Simulation summary

A (0001) slab of Zr2LuTe6 in P-31m was studied in PBE, where its E_vac − EF equals 5.39 eV.
Al3Sc with 2% Nb substituted for Sc was studied in PBE, where its APB energy on the glide plane equals 484 mJ/m², its anti-phase boundary (APB) energy on the cross-slip plane equals 299 mJ/m², its solute-induced change in lattice parameter equals -0.270 % and its site-swap energy equals 2.81 eV.
A (110) slab of full-Heusler PbPd2Y was studied in r2SCAN, where its E_vac − EF equals 3.54 eV.
CaMgS2 in Fd-3m was studied in r2SCAN, where its average volume per atom equals 20.2 Å^3/atom.
Within PBE, the (110) GaP substrate covered with 3 atomic planes of ZnSe followed by Au is found to have an electron barrier Φe of 1.69 eV, a log10 of the midgap density of states of 12.93 per eV and cm² and an interfacial separation energy of 0.808 J/m2.
Within PBE, Cu with 0.16% Zr, 80 nm grains and Σ5(310) boundaries is found to have a host-metal activation energy in the covered boundary of 1.36 eV and a ΔE_seg of -1.80 eV.
A (112) slab of ThCr2Si2-type Pd2BaAs2 was studied in r2SCAN+rVV10, where its surface energy equals 0.77 J/m2.
Within PBEsol, the diamond C(111) surface with 2/3 ML H and 1/3 ML NH2 at a strain of +3% is found to have a reaction energy for surface grafting of 0.316 eV per site.
A (10-12) slab of PdSrAs in P6_3/mmc was studied in r2SCAN+rVV10, where its E_vac − EF equals 3.87 eV.
Within HSE06, Sr3(BO3)As in P63/mmc is found to have a calculated direct band gap of 2.96 eV.
Within r2SCAN, L12 ScGa3 in Pm-3m is found to have a mass density of 6.24 g/cm3, an energy relative to competing phases of -44 meV atom⁻¹, an atomization energy per atom of 3.64 eV atom⁻¹ and a DOS at EF of 0.46 per eV per atom.
Within HSE06, Cd3O5H4 in R-3m is found to have a calculated direct band gap of 2.38 eV.
a 4H-SiC crystal grown in hydrogen (10^−3 bar, 2200 °C, anion share 1) with Al incorporated at 10^20.25 cm⁻³ and then heat-treated at 1250 °C was studied in HSE06 with charged-cell correction (remark: hydrogen from H2 or its compound with the anion, whichever gives it the lower chemical potential), where its acceptor ionisation energy equals 0.213 eV.
When Bi2O2Se (I4/mmm) is measured, the formation enthalpy is -437.7 kJ/mol, or -0.9072 eV/atom (298 K, temperature dependence of measured decomposition pressure). Within PBEsol, bismuth oxyselenide (Bi2O2Se) in I4/mmm is found to have a formation energy per atom of -1.03 eV atom⁻¹.
Within r2SCAN, D022 Ni3V is found to have a mass density of 8.68 g/cm3, an energy relative to competing phases of -48 meV atom⁻¹, an atomization energy per atom of 4.88 eV atom⁻¹ and a DOS at EF of 0.55 per eV per atom.
Within r2SCAN+rVV10, against HSE06's band edges, P on the S site (P_S) in lanthanum yttrium sulfide (LaYS3) in Pnma is found to have a donor level below the CBM of 1.88 eV, an acceptor ionization energy of the dopant of 1.39 eV and an ionisation energy of the defect's deepest level with respect to the closer band edge of 1.39 eV.